compound; symmetry; system; experiment; method; remark; maximum zone-center phonon frequency (no LO-TO splitting) [cm⁻¹]
rhombohedral In₂Sb₂S₃Se₃; R3m, rhombohedral; -; -; PET-OMAD-S+D3(BJ) (machine-learned potential); without LO-TO splitting; 281
CrSi; P213; -; -; DFT (LDA); without LO-TO splitting; 497
8H-zinc(II) sulfide; -; biaxially strained by -3.6% in the (101̄0) plane; unstrained ZnS (F-43m): highest zone-centre phonon = 276.9 cm⁻¹ (inelastic neutron scattering at room temperature); DFT (PBEsol); without LO-TO splitting; 360
monoclinic ScYAl₂N₄; P2/m, monoclinic; -; -; DFT (PBEsol); without LO-TO splitting; 676
KNbS2; P63/mmc; -; -; DFT (PBEsol); without LO-TO splitting; 415
CdPbF6; R-3; on the lattice of MgPbF6; -; DFT (r2SCAN); without LO-TO splitting; 556
monoclinic Ti₂W; C2/m, monoclinic; -; -; SevenNet-l3i5 (machine-learned potential); without LO-TO splitting; 213
monoclinic CsRb₂NbSe₃Te; Cm, monoclinic; +3% uniaxial deformation along [010], cell otherwise fixed; -; hybrid DFT (HSE06); without LO-TO splitting; 322
cubic IrAsS; P2₁3, cubic; constrained to the IrSbS lattice; -; r2SCAN+D3(BJ); without LO-TO splitting; 334
cubic MnAl (manganese aluminum); Pm3̄m, cubic; -; -; hybrid DFT (HSE06); without LO-TO splitting; 282
hexagonal Fe₃PbGe₂; P6̄m2, hexagonal; constrained to the Fe₃Sn₂Pb lattice; -; DFT (r2SCAN); without LO-TO splitting; 193
tetragonal HgZnSn₂Sb₄; I4̄, tetragonal; +3% shear, axes [110] and [001]; -; DFT (r2SCAN); without LO-TO splitting; 188
MgCd7SSe7; P3m1; -1.5% biaxial strain in the (0001) plane, other dimensions held; -; DFT (r2SCAN); without LO-TO splitting; 317
InSe; C2/m; -1.5% biaxial strain in the (100) plane; unstrained InSe (gamma (layered), R3m): highest zone-centre phonon = 227 cm⁻¹ (Raman); PET-MAD-S 1.6+D3(BJ) (machine-learned potential); "doubtful: it relaxed to a cell whose proportions differ from the given one's by over 8%; without LO-TO splitting"; 229
tetradymite-type Bi2Te2Se; R-3m; -; highest zone-centre phonon = 157.7 cm⁻¹ (8 K, Raman scattering); rev-vdW-DF2; without LO-TO splitting; 145
KO; P-6m2; -; KO (Cmce): highest zone-centre phonon = 762 cm⁻¹ (powder, Raman); DFT (r2SCAN); without LO-TO splitting; 779
monoclinic RbKS₅; Cm, monoclinic; -; -; DFT (r2SCAN); without LO-TO splitting; 496
tetragonal LaCoNiAs₂; I4̄m2, tetragonal; -; -; hybrid DFT (HSE06); "doubtful; without LO-TO splitting"; 226
tetragonal Pd₂MgCu₃; P4/mmm, tetragonal; -; -; DFT (PBEsol); without LO-TO splitting; 287
monoclinic Na₂TlInBr₄; P2/m, monoclinic; +3% uniaxial deformation along [100], cell otherwise fixed; -; MACE-MPA-0 (machine-learned potential); without LO-TO splitting; 137
HfCo3B; Pm-3m; -; -; DFT (PBEsol); without LO-TO splitting; 701
wurtzite gallium(III) arsenide; P6₃mc, hexagonal; biaxially strained by +1.5% in the (112̄0) plane; GaAs (P63mc): highest zone-centre phonon = 267 cm⁻¹ (nanostructure, Raman scattering at room temperature); Tersoff (force field); without LO-TO splitting; 341
B-tantalum(V) oxide; -; -1.5% biaxial strain parallel to (001), zero out-of-plane strain; -; DFT (PBEsol); without LO-TO splitting; 956
trigonal ZrAs₂O₆F₂; P3̄m1, trigonal; external pressure of 6 GPa; -; rVV10; without LO-TO splitting; 975